DFT results

When W2ZnCdO8 (P2) (-3% uniaxial strain along [010]) is calculated with HSE06@PBE, the computed band gap is 4.77 eV.

We ran DFT (PBEsol) on Se (C2/m) (at 3 GPa) and found that its volume is 21.0 Å³/atom. As measured, Se (P21/c) at ambient pressure has a volume of 30.28 Å³/atom (diffraction).

When FePtNi2 (Cmmm) is calculated with EAM (force field), the shear modulus (Hill average) is 56.98 GPa, the Young's modulus (Hill average) is 155.8 GPa, the Poisson's ratio (Hill average) is 0.367, the longitudinal speed of sound in a polycrystal is 4.501 km/s, the transverse speed of sound in a polycrystal is 2.065 km/s and the elastic Debye temperature is 307.4 K.

When SnMg14Li (Amm2) is calculated with LAK (remark: doubtful: it includes the strain energy of another functional's geometry), the formation energy is -0.02 eV/atom.

We ran DFT (PBEsol) on InBNP (P3m1) (-0.8% biaxial strain in the (0001) plane) and found that its lowest optical phonon at the zone centre (negative if imaginary) is 127.7 cm⁻¹.

We ran PET-MAD-S 1.6 (machine-learned potential) on BiNbLi2O6 (R-3) and found that its lowest optical phonon at the zone centre (negative if imaginary) is 104.3 cm⁻¹.

When La2CoSiO6 (P4/mmm) is calculated with vdW-DF (remark: doubtful), the net magnetic moment is 0.15 μB/atom.

When CdI2-type MgI2 (P-3m1) is calculated with HSE06@PBE, the computed smallest direct gap is 4.735 eV.

When AlRu3HfN3 (P-6m2) (on the lattice of HfTi3AlN3) is calculated with optB88-vdW, the density of states within about 0.4 eV of the Fermi level is 0.526 states/eV per atom.

When Mg2HgSTe2 (P3m1) is calculated with DFT (PBEsol), the density is 4.942 g/cm³, the mean distance to the nearest neighbour is 2.656 Å, the lattice constant a is 4.389 Å, the lattice constant c is 10.80 Å and the mean distance from the Mg site to its 4 nearest neighbours is 2.694 Å.

When Si4GeSn3 (P2) (+1% uniaxial strain along [010]) is calculated with vdW-DF, the density of states within about 0.2 eV of the Fermi level is 0.021 states/eV per atom.

When PtS2 (P-3m1) (-1.5% uniaxial strain along [11-20], other dimensions held) is calculated with PBE+D3(BJ), the mean distance to the nearest neighbour is 2.382 Å, the shortest distance from S to its first shell of neighbours is 2.382 Å and the longest distance from S to its first shell of neighbours is 2.392 Å.

When MnCuSrAs2 (I-4m2) is calculated with LAK, the density of states within about 0.2 eV of the Fermi level is 0.229 states/eV per atom, the spin polarisation near the Fermi level is 99.17 % and the largest spin moment on one atom is 3.947 μB.

When Sn4Ni3Co (R3) is calculated with DFT (PBEsol), the density of states at the Fermi level is 0.574 states/eV per atom.

We ran PET-MAD-S 1.6 (machine-learned potential) on Pb6S3SeTe2 (C2/m) and found that its lowest optical phonon at the zone centre (negative if imaginary) is 24.18 cm⁻¹.

When hcp Co (P63/mmc) (+2% biaxial strain in the (0001) plane) is calculated with DFT (PBEsol), the strain normal to the (0001) plane is -1.083 %.

When ZrHfO4 (P-4m2) is calculated with DFT (PBEsol) (remark: doubtful), the hole mass (harmonic mean over directions) is 1.621 m_e.

We ran DFT (PBEsol) on TaCu3As2I2 (Cmm2) (+1.5% biaxial strain in the (010) plane) (remark: doubtful) and found that its longest distance from Cu to its first shell of neighbours is 3.111 Å.

We ran DFT (PBEsol) on ScAgO2 (R3m) (remark: doubtful) and found that its hole mass (harmonic mean over directions) is 3.200 m_e.

We ran DFT (PBEsol) on Sn3Th (Pm-3m) (on the lattice of ThRh3) and found that its shear modulus (Hill average) is 169.0 GPa, its Young's modulus (Hill average) is 445.9 GPa, its elastic constant C11 is 551.1 GPa, its elastic constant C12 is 341.8 GPa, its elastic constant C44 is 233.0 GPa and its Poisson's ratio (Hill average) is 0.319.

We ran DFT (PBEsol) on MoWO6 (I4/mmm) (+1.5% biaxial strain in the (100) plane) and found that its energy relative to the unstrained cell is 6.380 meV/atom and its mean in-plane stress, positive in tension is 5.235 GPa.

When HfTi2TaO8 (Imm2) is calculated with MACE-MPA-0 (machine-learned potential), the volume is 11.6 Å³/atom.

We ran DFT-LDA on L10 NiFe (P4/mmm) (+0.5% uniaxial strain along [100]) and found that its volume is 10.3 Å³/atom. Measurements on unstrained NiFe (P4/mmm) find a volume of 11.49 Å³/atom (diffraction).

When Ni6Pt (C2/m) (spins ferromagnetic) is calculated with DFT-LDA, the net magnetic moment is 0.54 μB/atom.